First-principles data

[HSE06 hybrid DFT] ZnMoN2 (P63mc), (11-20) surface, 7.2 Å film: calculated minimum direct energy gap = 0.758 eV
[DFT (PBEsol)] Zn2PBr (No. 115): calculated max. energy gap near EF = 1.574 eV, calculated energy separation between the highest filled and lowest empty states = 1.574 eV
[mTASK] CdAg2GeTe2S2 (No. 5): me* = 0.18 m_e
[DFT (PBEsol)] SnIrNp (No. 189), Si_Sn defect, 1 out of 9: DOS near EF (about ±0.4 eV) = 2.083 states/eV per atom, electron spin polarization in an energy window around EF = 82.06 %, total spin moment per cell = 30.14 μ_B, highest spin magnetic moment among all atomic sites = 3.282 μ_B
[r2SCAN meta-GGA] Ag3PdLa4 (No. 123), Zn_Pd defect, 1 out of 4: ΔE_sub = 0.84 eV
[DFT (PBEsol)] copper indium disulfide (No. 160), neutral V_S defect (next to 1 Cu and 3 In), 28-site supercell: calculated energy separation between the highest filled and lowest empty states = 0.000 eV
[r2SCAN meta-GGA] MnPd4Cu4 (I4/mmm), (100) surface, 7.9 Å film: net spin moment = 0.50 μB per atom
[r2SCAN meta-GGA] CdGePAs (No. 9), Si_P defect, 1 out of 8: cell length a = 8.323 angstrom, lattice constant b = 8.288 angstrom, c = 6.915 angstrom, mean dopant–neighbour distance over the 4 closest atoms = 2.475 angstrom, relative change in volume per atom = 0.477 %
[r2SCAN meta-GGA] Pt2MnZr(100) surface (No. 139), slab thickness = 8.0 Å: net spin moment = 1.04 μB per atom
[DFT (PBEsol)] AgMgBa (No. 62): formation energy per atom = -0.21 eV atom⁻¹
[r2SCAN+SOC] AuCuCs2Cl6 (No. 139): formation energy per atom = -1.35 eV atom⁻¹
[HSE06 hybrid DFT] PdSrF6(11-20) surface (No. 166), slab thickness = 10.9 Å: ionisation energy = 10.18 eV
[GAM] CoRuBaO5 (No. 15), neutral V_O defect (site 1 of 3), supercell size: 32 atoms, reference: pure elements (remark: doubtful: it includes the strain energy of another functional's geometry): ΔEf = 0.11 eV
[rVV10] PtSe2Br2 (C2/m), sheet, 3 layers: ionisation energy = 6.16 eV
[DFT (PBEsol)] Hg2Cd4S3Se3 (No. 25): calculated energy separation between the highest filled and lowest empty states = 0.151 eV
[PET-OMat-S (machine-learned potential)] ZnCoRhMn (No. 216): lowest optical phonon frequency at Γ (imaginary shown as negative) = 173.7 cm⁻¹
[HISS] Sc7Y3(010) surface (No. 12), slab thickness = 9.4 Å: DOS near EF (about ±0.2 eV) = 1.401 states/eV per atom
[r2SCAN+D3(BJ)-ATM] ordered MoS0.5SeTe0.5, Sb_Se defect (site 2 of 2) in a sheet, 1 out of 12 (remark: doubtful): work function φ = 4.83 eV
[DFT (PBEsol)] Cu3AgBa2As4 (No. 115), neutral V_As defect (site 1 of 3), supercell size: 30 atoms, reference: pure elements: ΔEf = 0.96 eV
[MACE-MPA-0 (machine-learned potential)] Hf2TaNbN2 (P4mm): enthalpy of mixing ΔH_mix from the P4/nmm end members HfNbN and HfTaN = 2.932 meV per atom
[optB88-vdW] MgHfPt14 (P4/mmm), neutral Pt vacancy (site 4 of 5), 32-atom cell: DOS near EF (about ±0.4 eV) = 1.050 states/eV per atom
[SevenNet-l3i5 (machine-learned potential)] beta-NaFeO2-type magnesium silicon nitride, F_N defect (site 2 of 2), 1 out of 16: ΔE_sub = 1.94 eV
[SCAN] HgNa2Se2(110) surface (No. 139), slab thickness = 9.0 Å: ionisation energy = 5.31 eV
[MS-PBEl] NbTa2CN2 (No. 156), B_N defect (next to 6 Ta), 1 out of 8: DOS near EF (about ±0.4 eV) = 0.498 states/eV per atom
[DFT-LDA] ordered MoS1.5Te0.5 (No. 26), freestanding sheet, 3-layer stack (remark: doubtful: so small a gap may close between the k-points): calculated band-gap energy = 0.03 eV
[DFT (PBEsol)] cadmium pyrotantalate (No. 12): cell volume per atom = 15.5 Å3/atom; vs experiment: Cd2Ta2O7 (Fd-3m): volume = 12.71 Å³/atom (diffraction)
[MACE-MPA-0 (machine-learned potential)] CoAuNa2O4 (No. 38) (remark: not the ground state): cell volume per atom = 14.8 Å3/atom
[r2SCAN meta-GGA] In5As3S3 (No. 6), Zn_In defect (next to 4 As), 1 out of 15 (remark: doubtful): total spin moment per cell = 0.433 μ_B, highest spin magnetic moment among all atomic sites = 0.071 μ_B
[DFT (PBEsol)] rutile vanadium(IV) oxide, Fe_V defect, 1 out of 8 (remark: doubtful): ΔE_sub = 2.91 eV
[r2SCAN meta-GGA] ordered W0.5Mo0.5Al (No. 99), neutral W_Mo defect, 32-site supercell: mean outward relaxation of the nearest neighbours around the defect = 0.002 angstrom, displacement d_max of the most displaced host atom = 0.007 angstrom
[r2SCAN meta-GGA] Ru3MnV2 (No. 123) (remark: not the ground state): net spin moment = 0.78 μB per atom
[r2SCAN meta-GGA] FeCoSi (P-3m1): cell volume per atom = 10.7 Å3/atom